DFT results

r2SCAN run on CrO (P42/mmc) (remark: doubtful) finished: hole effective mass (harmonic mean over directions) = 3.989 m0
PBEsol run on Al4PAsSb2 (Cm), +2% (100) biaxial strain finished: a = 13.68 Å, cell parameter along the b axis = 4.231 Å, lattice parameter c = 7.325 Å, density = 3.642 g/cc, mean NN distance = 2.490 Å, shortest As–neighbor distance in the first coordination shell = 2.464 Å
PBEsol run on VMnAs (P4/nmm), +0.75% biaxial strain in the (100) plane (remark: doubtful: the cells may differ in a second way, such as a distortion that only some of them made, so their differences needn't come from the stated change) finished: magnetic moment = 0.69 Bohr magnetons per atom
r2SCAN run on Si2CGe (P-4m2), +2% biaxial strain in the (001) plane finished: volume per atom = 15.5 Å3/atom
PBE run on Ta2CSi (R-3m) (remark: without LO-TO splitting) finished: ω_max(Γ) = 685 cm⁻¹
PBE run on InScYN3 (P3m1) finished: volume per atom = 13.1 Å3/atom
PBEsol run on NbTa4N5 (Amm2) finished: a = 2.868 Å, cell parameter along the b axis = 2.925 Å, lattice parameter c = 25.34 Å, density = 13.85 g/cc, mean NN distance = 2.211 Å, shortest Nb–neighbor distance in the first coordination shell = 2.221 Å
optB88-vdW run on Ru2GeSi (P2_1) finished: calculated minimum direct band gap = 0.278 eV [measured: RuSi0.5Ge0.5 (alloy, P213): band gap = 0.2 eV (electrical transport)]
PBE+U run on CrTiAg2O4 (Imma) finished: formation enthalpy = -1.69 eV per atom
HSE06@PBE run on InGa2Al3As6 (Pm), +3% shear strain between [010] and [001] finished: calculated minimum direct band gap = 1.435 eV
r²SCAN+D3(BJ) run on ZnMg2CdO4 (Amm2), +2.4% (001) biaxial strain finished: calculated minimum direct band gap = 1.968 eV
PBE run on Ge3Si (R3m) finished: formation enthalpy = 0.02 eV per atom
SevenNet-0 (machine-learned potential) run on Al7P3As2Sb2 (R3m) finished: Hill shear modulus = 25.47 GPa, E_Hill = 67.74 GPa, single-crystal elastic constant C11 = 109.0 GPa, single-crystal elastic constant C12 = 48.59 GPa, single-crystal elastic constant C13 = 42.45 GPa, single-crystal elastic constant C33 = 111.9 GPa
PBE+D3(BJ) run on Cd2SeS (P-4m2) finished: calculated energy band gap = 0.80 eV
PBE run on ZrNbO4 (P-4m2) (remark: doubtful: it includes the strain energy of another functional's geometry) finished: formation enthalpy = -2.86 eV per atom
PBE run on CdZnSSe (P3m1) finished: lowest zone-center optical phonon frequency (negative if imaginary) = 46.91 cm⁻¹